DFT results

## tetragonal Gd₂CuO₄ (space group I4/mmm, tetragonal)
PBEsol results
net moment: 2.0 μB/atom

## trigonal Pb₆S₃SeTe₂ (space group P3m1, trigonal)
PET-OMat-S (machine-learned potential) results
remark: doubtful: it relaxed to a cell whose proportions differ from the given one's by over 8%
energy of formation: -0.4 eV/atom

## orthorhombic LaSO (space group Cmce, orthorhombic), -1.5% axial strain in the [100] direction
PBEsol results
remark: without LO-TO splitting
top optical phonon: 501 cm-1
measured: unstrained LaSO (Cmce): highest zone-centre phonon = 498 cm⁻¹ (powder, Raman)

## tetragonal AgAuCo₂In₈ (space group P422, tetragonal)
PBEsol results
volume: 20 Å³/atom

## Al₂NCl, two-dimensional (2D) nanosheet, biaxial in-plane strain ε = +0.75%
PBE results
mean distance to the nearest neighbour: 1.957 Å
height between the outermost atoms: 5.702 Å
shortest distance from N to its first shell of neighbours: 1.829 Å
longest distance from N to its first shell of neighbours: 1.843 Å

## orthorhombic In₃AlSb₄ (space group Amm2, orthorhombic)
PET-MAD-S 1.6 (machine-learned potential) results
volume: 34 Å³/atom

## orthorhombic Mn₂SeTe (space group C222, orthorhombic), +2% axial strain in the [001] direction
HSEsol results
largest spin moment on one atom: 4.255 μB

## orthorhombic ZrMoPd₆ (space group Pmm2, orthorhombic)
SevenNet-l3i5 (machine-learned potential) results
volume: 16 Å³/atom